r2SCAN gives monazite-type bismuth orthophosphate an elastic shear modulus of 49.1 GPa, a Young's modulus of 128 GPa, a Poisson's ratio ν of 0.30, a D_calc of 6.80 g cm⁻³, an inverse volume compressibility of 106 GPa and a universal anisotropy of 0.51. Measurements on BiPO4 (P21/c) find a bulk modulus of 101 GPa (monazite-type monoclinic (phase II), 300 K, high-pressure powder XRD). Measurements on BiPO4 (P21/m) find a density of 6.323 g/cm³.
r2SCAN predicts that Fe₅Ir (#65) has an absolute local spin moment on Fe including SOC of 2.90 Bohr magnetons, an absolute local spin moment on Ir including SOC of 0.74 Bohr magnetons and a spin contribution to the total magnetic moment with SOC of 14.53 μB per formula unit.
r2SCAN+rVV10 predicts that Am₂Bi (#139) has a mean atomic volume of 32.2 A^3/atom.
r2SCAN+rVV10 predicts that C11H11F3O4 (C2) has a hole effective mass along b of 2.8 m0.
r2SCAN+rVV10 predicts that La₅NiTe₂ (#55) has a saturation magnetization of 0.085 T and a spin polarization at EF of 23 %.
r2SCAN+rVV10 gives C₁₂H₈AgN₃O₃S (#2) a bulk modulus K of 17 GPa.
r2SCAN+U predicts that CaMo₃O(PO₄)₃ (#11) has a second-order elastic constant C46 of -1.3 GPa.
r2SCAN predicts that Ba₂SrPt₄Sn₃ (#115) has a resistivity–mean free path product along the worst axis of 34.6 ×10⁻¹⁶ Ω m².
HSE06 gives Rb₃Tl₃MnCl₈ (#166) a maximum absolute local magnetic moment on Mn (atomic-sphere integration) of 4.54 Bohr magnetons.
r2SCAN predicts that BaTiRhP2 (I-4m2) has an elastic shear modulus of 35.4 GPa, a Young's modulus of 92.6 GPa, a Poisson's ratio ν of 0.31, a D_calc of 5.58 g cm⁻³, an inverse volume compressibility of 79.1 GPa and a universal anisotropy of 0.09.
r2SCAN+rVV10 gives ZnIn2SnCl6 (P1) an electric field gradient (EFG) Vzz at zinc nuclei of 2.75 ×10²¹ V/m², a η of the EFG at Zn of 0.55, an absolute value of eQV_zz/h at the zinc nucleus of 8.12 MHz, a frequency of the uppermost Zn NQR line of 2.32 MHz, an electric field gradient (EFG) Vzz at tin nuclei of -18.2 ×10²¹ V/m² and a η of the EFG at Sn of 0.32.
r2SCAN+rVV10 gives K₄Ru₂OCl₁₀ (tetrapotassium decachloro-μ-oxodiruthenate) (#139) an electron band mass of 18.00 m0.
r2SCAN+U predicts that Ca₃LaFe₄O₁₂ (#6) has a density of electronic states at εF of 0.032 per eV per atom.
r2SCAN+rVV10 shifted to the HSE06 gap predicts that OsICl₆ (#12) has a refractive index at 589 nm nearly normal to the bc plane of 2.60, a 589 nm refractive index for polarization 9° off the c-axis of 2.66 and a n (E ∥ b, λ = 589 nm) of 2.84.
r2SCAN+rVV10 gives Cd₃AsI₂Br (#6) a me* along b of 0.15 m0, an electron effective mass at 15° from the normal to the ab plane of 0.19 m0 and a me* (15° from [100]) of 0.23 m0.
r2SCAN+rVV10 predicts that Cs₂CuCrSe₄ (#70) has a Cs 5p electron count per atom (filled states) of 6.0, a barycentre of the filled part of the Cs 5p band referenced to the Fermi energy of -8.37 eV, a Cu 3d electron count per atom (filled states) of 9.6, a barycentre of the filled part of the Cu 3d band referenced to the Fermi energy of -2.45 eV, a Cr 3d electron count per atom (filled states) of 5.0 and a barycentre of the filled part of the Cr 3d band referenced to the Fermi energy of -2.53 eV.
r2SCAN gives Ni₅Te₄ (#87) a closest Ni–Te contact distance of 2.57 Å.
r2SCAN+U gives LiVF₄ (#13) a mean atomic volume of 10.7 A^3/atom.
r2SCAN+rVV10 predicts that ordered Na₀.₅Li₀.₅AcTe₂ (#10) has a mh* (⊥ bc plane) of 0.37 m0, a hole effective mass along b of 1.7 m0 and an effective mass of holes in the c direction of 1.7 m0.
r2SCAN shifted to the HSE06 gap predicts that Sr₂TaO₃N (#71) has a n (E ∥ a, λ = 589 nm) of 2.11, a n (E ∥ b, λ = 589 nm) of 2.68 and a refractive index for 589 nm light polarised parallel to the c-axis of 2.16.
r2SCAN + spin-orbit coupling predicts that LiCdCl₃ (#11) has a SOC-induced valence-band spin splitting of 0.00 meV, a k-linear spin-splitting coefficient of the valence band of 0.00 eV Å, a magnitude of the conduction-band spin splitting of 0.00 meV and a k-linear conduction-band spin-splitting coefficient of 0.00 eV Å.
r2SCAN predicts that Ta₂Cr₃Al (#166) has a calculated band gap of 0.00 eV.
r2SCAN gives La₃Au₃Zn₈ (#12) a La 5d partial density of states at the Fermi level per eV per La atom of 1.01, a La 4f partial density of states at the Fermi level per eV per La atom of 0.12, an Au 5d partial density of states at the Fermi level per eV per Au atom of 0.065 and a Zn 3d partial density of states at the Fermi level per eV per Zn atom of 0.008.
r2SCAN predicts that CaAl₃Si (#107) has an unscreened free-carrier plasma energy ħω_p of 5.57 eV, a minimum unscreened plasma energy over polarizations of 3.61 eV, a lowest plasmon energy of 14.21 eV, a solar absorptance of an opaque sample of 39 %, a visible light transmittance of a 10 nm film of 15 % and a hyperbolic spectral bandwidth Δ(ħω) of 0.11 eV.